DFT results

Calculations on InAl3O6 (R3) (+1.5% biaxial strain in the (10-10) plane) with MACE-MPA-0 (machine-learned potential) yield an atomic volume of 10 Å3/atom.

Calculations on AuBi3 (No. 225) with PBEsol (remark: doubtful) yield an average DOS within approximately ±0.2 eV of the Fermi level of 0.666 states/eV per atom and a mean Fermi velocity ⟨vF⟩ of 7.391 10⁵ m/s.

Calculations on a sheet of Al5InTe3Se3 with PBEsol (remark: doubtful) yield an ionization potential (IP) of 5.4 eV.

Calculations on strontium zirconium selenide (No. 194) with PBE (remark: doubtful) yield an average DOS within approximately ±0.2 eV of the Fermi level of 0.199 states/eV per atom.

Calculations on Ta3NiSi4 (Pm) with PBEsol yield an atomic volume of 14 Å3/atom.

With PBE, we obtain for hexagonal trisodium bismuthide (No. 194) (remark: doubtful) a GH of 10.24 GPa, a modulus of elasticity (Hill average) of 25.73 GPa, a single-crystal elastic constant C11 of 35.13 GPa, a single-crystal elastic constant C12 of 14.39 GPa, a single-crystal elastic constant C13 of 4.37 GPa and a single-crystal elastic constant C33 of 42.17 GPa.

With PBE+U, we obtain for LiFe2IO6 (P-31m) a formation energy from the elements of -1.3 eV atom⁻¹.

With PBE+U, we obtain for Fe3AsO7 (No. 160) (NM calculation) (remark: doubtful: it includes the strain energy of another functional's geometry) a total energy with respect to the ferromagnetically initialised solution of 2499 meV per Fe atom.

Calculations on 1T-titanium(IV) selenide (No. 164) with LDA yield a lowest q = 0 optical phonon frequency ν_opt (minus sign if imaginary) of 143.3 cm⁻¹.

In the lab, ZnF2 (P42/mnm) shows a volume of 11.56 Å³/atom (293 K, diffraction). Calculations on zinc difluoride (No. 225) with PBE yield an atomic volume of 11 Å3/atom.

Calculations on Hf3TiN4 (Pm-3m) (+2.4% uniaxial strain along [111]) with PBEsol yield an average DOS within approximately ±0.2 eV of the Fermi level of 0.366 states/eV per atom, an elastic strain energy of 6.485 meV atom⁻¹ and a stress along the uniaxial loading direction (positive for tension) of 8.316 GPa.

With PBE, we obtain for TaNbCN (No. 156) (+0.5% isotropic strain within the (0001) plane) an out-of-plane strain normal to (0001) of -0.258 %.

Calculations on Ge8SSe7 (No. 8) (+1.6% isotropic strain within the (001) plane) with rev-vdW-DF2 yield an elastic strain energy of 3.224 meV atom⁻¹ and an average in-plane stress (tensile positive) of 1.392 GPa.

Experimentally, unstrained CsGeI3 (R3m) has a band gap of 1.6 eV. With GW (G₀W₀@PBE), we obtain for rhombohedral caesium germanium iodide (+1% isotropic strain within the (11-20) plane) a theoretical energy band gap of 1.2 eV.

Calculations on B2NSb (No. 187) with vdW-DF-C09 (remark: without LO-TO splitting) yield an ω_max(Γ) of 1043 cm⁻¹.

With LDA, we obtain for HfTiN2 (No. 187) a ρ of 10.40 g/cc, an average nearest-neighbor distance of 2.151 Å, a lattice constant a of 3.007 Å, a c of 5.186 Å and a ⟨dNN⟩ (Ti site, 6-fold coordination) of 2.136 Å.

Calculations on TiIrO4 (No. 47) with PBE yield a lattice constant a of 3.087 Å, a b-axis lattice constant of 6.456 Å, a c of 6.538 Å, a ρ of 7.748 g/cc, an average nearest-neighbor distance of 1.979 Å and a minimum first-shell coordination distance d_min of O of 1.961 Å.

With r2SCAN, we obtain for Ba2TiVS6 (No. 164) (+2% isotropic strain within the (0001) plane) (remark: doubtful) an average DOS within approximately ±0.2 eV of the Fermi level of 0.226 states/eV per atom and a spin polarization ratio near the Fermi energy of 46.38 %.

With PET-OMat-S+D3(BJ) (machine-learned potential), we obtain for WMoSe4 (No. 187) (+0.75% isotropic strain within the (0001) plane) (remark: without LO-TO splitting) an ω_max(Γ) of 345 cm⁻¹.

With PET-OMAD-S (machine-learned potential), we obtain for a sheet of BiSbSe3 (uniaxial strain of +1% parallel to the shortest primitive vector) an elastic strain energy of 0.431 meV atom⁻¹ and a 2D uniaxial stress σ (positive in tension) of 0.470 N/m.

Measurements on WMoC2 (hexagonal, P-6m2) find a band gap of 0 eV (a metal, no gap). Calculations on WMoC2 (No. 25) with LDA yield a theoretical energy band gap of 0.0 eV.

With PBEsol, we obtain for Sn2Si6C7Ge (No. 156) (-3% isotropic strain within the (0001) plane) an atomic volume of 13 Å3/atom.

Experimentally, unstrained NaAlH4 (scheelite type, I41/a) has a = 5.024, c = 11.353 Å. Experimentally, unstrained NaAlH4 (tetragonal, I41/a) has a density of 1.28 g/cm³. Calculations on alpha-sodium aluminium hydride (-3% isotropic strain within the (001) plane) with PBE yield a lattice constant a of 4.848 Å, a c of 11.34 Å, a ρ of 1.346 g/cc, an average nearest-neighbor distance of 1.748 Å, a minimum first-shell coordination distance d_min of Al of 1.635 Å and a longest center-to-vertex distance in the Al coordination polyhedron of 1.635 Å.

With r2SCAN, we obtain for TiNbGe4 (No. 22) (P = 20 GPa) a longest center-to-vertex distance in the Ti coordination polyhedron of 2.814 Å and a relative volume variation of -10.80 %.